DFT results

HSE06+D3 run on β-Ag2HgI4 finished: cell volume per atom = 34.9 Å³/atom [measured: volume = 36.01 Å³/atom (diffraction)]